With r2SCAN+U, we obtain for Tl2W3O12 [Pbcn] a mean atomic volume of 19.6 A^3/atom. Calculations on Nb8NiBeSi2 [P422] with r2SCAN yield a mean atomic volume of 15.8 A^3/atom. Calculations on hexagonal Laves phase Mn2Co3Ge [P63/mmc] with r2SCAN yield a mean atomic volume of 12.8 A^3/atom. With r2SCAN, we obtain for Pd6HgAl [Fm-3m] a mean atomic volume of 15.4 A^3/atom. With HSE06, we obtain for B2SeS [P-1] a mean atomic volume of 17.8 A^3/atom. Calculations on Ir2Ga2Sn [P63/mmc] with r2SCAN yield a mean atomic volume of 17.9 A^3/atom. Calculations on CdAl3SnAs5 [C222] with r2SCAN+rVV10 yield a mean atomic volume of 24.7 A^3/atom. With r2SCAN+rVV10, we obtain for Mg3SiO [C2/c] a mean atomic volume of 19.1 A^3/atom. Calculations on MgNi4P2 [P42/mnm] with r2SCAN yield a mean atomic volume of 12.0 A^3/atom. With r2SCAN+rVV10, we obtain for SrIr3GaAl2 [P4/nmm] a mean atomic volume of 17.6 A^3/atom. Calculations on Ni2IrPd7 [P4/mmm] with r2SCAN yield a mean atomic volume of 14.0 A^3/atom. Calculations on W(NH3)O3 [Pc] with r2SCAN+rVV10 yield a mean atomic volume of 9.4 A^3/atom. Experimentally, GaSe (P63/mmc) has a volume of 24.24 Å³/atom (diffraction). Calculations on beta-GaSe [P63/mmc] with vdW-DF-cx yield a mean atomic volume of 24.4 A^3/atom. Calculations on Hg3CdSe4 [Pmn21] with r2SCAN+rVV10 yield a mean atomic volume of 28.9 A^3/atom. With r2SCAN+rVV10, we obtain for ordered Li4Ba1.5Sr1.5Si2N6 [P2] a mean atomic volume of 12.6 A^3/atom. With r2SCAN, we obtain for MgMn2P2 [P-3m1] a mean atomic volume of 17.4 A^3/atom. Calculations on Sr6Bi2Te3 [C2/m] with r2SCAN+rVV10 yield a mean atomic volume of 42.2 A^3/atom. Calculations on BaLa5AlSnO2 [P4/mmm] with r2SCAN+rVV10 yield a mean atomic volume of 26.3 A^3/atom. Calculations on Na2Sr4(O2)5 [P-1] with r2SCAN yield a mean atomic volume of 14.1 A^3/atom. With r2SCAN+rVV10, we obtain for ordered Hg0.25Zn0.75S [I-42m] a mean atomic volume of 20.7 A^3/atom. Calculations on PbSn3O8 [C2/c] with r2SCAN+rVV10 yield a mean atomic volume of 12.2 A^3/atom. With r2SCAN, we obtain for CoNi2OsRh2IrPt3 [P4mm] a mean atomic volume of 13.5 A^3/atom. Experiment gives Bi2CdO6 (P321) a volume of 13.93 Å³/atom (diffraction). Calculations on Bi2CdO6 [P-31m] with r2SCAN yield a mean atomic volume of 14.1 A^3/atom. With r2SCAN, we obtain for Ba2As7Br [P21/m] a mean atomic volume of 29.6 A^3/atom. Calculations on AgCu3O4 [P2/m] with HSE06 yield a mean atomic volume of 11.7 A^3/atom. With r2SCAN, we obtain for Cu2AuBe2 [I4/mmm] a mean atomic volume of 11.2 A^3/atom. Calculations on Ag24TeS7Br8 [P-1] (spin-unpolarized) with r2SCANh yield a mean atomic volume of 23.1 A^3/atom. With vdW-DF-cx, we obtain for GeSb4Se7 [C2/m] a mean atomic volume of 26.4 A^3/atom. With HSE06, we obtain for Ca6RhCu5As6 [P-62m] a mean atomic volume of 20.4 A^3/atom. Experimentally, Bi2O3 (P-421c) has a volume of 16.91 Å³/atom (diffraction). With r2SCAN, we obtain for Bi2O3 [Pbcn] a mean atomic volume of 17.6 A^3/atom. With r2SCAN+rVV10, we obtain for SnIr2TeSe2 [P21] a mean atomic volume of 20.3 A^3/atom. With r2SCAN, we obtain for Nb6AgBi [Cmcm] a mean atomic volume of 20.3 A^3/atom.